DFT results

RPBE predicts that monoclinic CoNi3Si4 (P21/m, monoclinic) (remark: on (012)) has a double layer's capacitance in RPBE of 16.0 μF/cm² and a potential of zero charge in RPBE of -0.12 V.
r2SCAN+rVV10 predicts that Mg2ZnSeS2 (Cmc21) has a bulk modulus of 63 GPa.
DFT-PBEsol gives a (111)-oriented surface of full-Heusler Ni2TiSn (NM calculation) a work function of 4.73 eV.
r2SCAN+rVV10 predicts that a (010)-oriented surface of orthorhombic Eu2Te5 (Cmcm, orthorhombic) has a work function of 5.36 eV.
r2SCAN+rVV10 gives tetragonal V2Ga5 (P4/mbm, tetragonal) a density of 7.00 g/cm³, a cohesive energy of 3.89 eV/atom and a states at Fermi level of 0.194 per eV per atom.
DFT-r2SCAN gives orthorhombic Ir2Zn2B (Cmcm, orthorhombic) a bulk modulus of 217 GPa.
DFT-r2SCAN predicts that ZrCu6Si2 (P-3m1) has a bulk modulus of 155 GPa.
r2SCAN+rVV10 predicts that monoclinic Li5SbO5 (C2/m, monoclinic) has a bulk modulus of 79 GPa.
r2SCANh gives monoclinic BiCu4Al3(SO4)8 (C2/m, monoclinic) a calculated band gap of 3.67 eV.
DFT-r2SCAN gives orthorhombic Zr2Ru5Si3 (Cmc21, orthorhombic) a calculated band gap of 0.00 eV.
the study of doping limits (r2SCAN+rVV10, against HSE06's band edges) gives monoclinic ordered GeTe0.5Se0.5 (Pm, monoclinic) a n-type doping limit below the conduction-band bottom of 0.448 eV and a p-type doping limit above the valence-band top of -0.75 eV.
r2SCAN+rVV10 gives a (11-2)-oriented surface of monoclinic LiCdInSe3 (Cm, monoclinic) a surface energy of 0.57 J/m².
DFT-r2SCAN gives the point defect Va(O) (q = 0) in orthorhombic perovskite SmRhO3 (O-rich chemical potentials) a formation energy of 3.82 eV.
r2SCAN+rVV10 gives InSbTe3 (R-3m) a magnetic moment of 0.00 μB per atom.
DFT-r2SCAN gives orthorhombic LaAuS2 (Pbcm, orthorhombic) a density of 7.20 g/cm³, an energy above competing phases of 42 meV/atom and a cohesive energy of 4.89 eV/atom.
DFT-r2SCAN predicts that tetragonal Mn3Fe4 (I4/mmm, tetragonal) has a volume of 12.6 Å³ per atom.
r2SCAN+U gives orthorhombic Al2VO4 (Imma, orthorhombic) a formation energy of -2.99 eV per atom.
DFT-r2SCAN predicts that a (100)-oriented surface of tetragonal Pd5Se4 (I4/m, tetragonal) has a work function of 5.12 eV.
a hybrid's calculation of manganese's light (HSE06 ΔSCF on r2SCAN+U's structure, scaled to measurement) predicts that tetragonal ordered Mg0.4Cd0.6Se (I-4m2, tetragonal) has an energy of Mn²⁺'s emission of 2.182 eV.
DFT-r2SCAN predicts that monoclinic Ag5InSn (P21/m, monoclinic) has a density of 9.71 g/cm³, an energy above competing phases of 22 meV/atom, a cohesive energy of 2.86 eV/atom and a states at Fermi level of 0.27 per eV per atom.
DFT-r2SCAN predicts that orthorhombic Ti3IrO (Cmcm, orthorhombic) has a formation energy of -1.60 eV per atom.
DFT-r2SCAN gives the (010) surface of KCuZrSe3 (Cmcm) a surface energy of 0.30 J/m².
DFT-r2SCAN gives the (110) surface of Ta2Mo3 (I4/mmm) (remark: on (110), with the saddle 0.55 eV below the gas) a barrier to splitting gaseous H2O in r2SCAN of 0.00 eV.
r2SCAN+rVV10 gives a (11-20)-oriented surface of rhombohedral InAsO3 (R3m, rhombohedral) (remark: a learned potential puts a cut that couldn't be used 0.08 J/m² lower) a semilocal electron affinity of 4.34 eV and a semilocal ionisation energy of 7.86 eV.
RPBE gives a (0001)-oriented surface of rhombohedral Ce2Mg2Zn15 (R-3m, rhombohedral) an adsorption energy of H by RPBE of -0.18 eV, an adsorption energy of NH by RPBE of -0.27 eV and an adsorption energy of H less that of NH by RPBE of 0.09 eV.
DFT-r2SCAN predicts that a (001)-oriented surface of orthorhombic CaNi2Al5 (Immm, orthorhombic) (NM calculation) has a surface energy of 1.42 J/m².
HSEsol predicts that orthorhombic BeB2C2 (Pmmn, orthorhombic) has a calculated least direct gap of 1.58 eV, a density of 2.38 g/cm³ and an energy above competing phases of 34 meV/atom.
RPBE predicts that hexagonal DyMgPd (P-62m, hexagonal) (remark: −2.82 eV on another face) has an adsorption energy of O by RPBE of -3.12 eV.
r2SCANh predicts that Ba7SrNb16O48 (Fmm2) has a magnetic moment of 0.00 μB per atom.
DFT-r2SCAN gives a (112)-oriented surface of tetragonal Rh2Si (I4/mcm, tetragonal) a work function of 4.97 eV.
r2SCAN0 gives monoclinic CuSi23O48 (C2, monoclinic) a formation energy of -2.94 eV per atom.
r2SCAN+rVV10 gives rhombohedral Mg3WO6 (R3, rhombohedral) a shear modulus of 87 GPa and a Young's modulus of 221 GPa.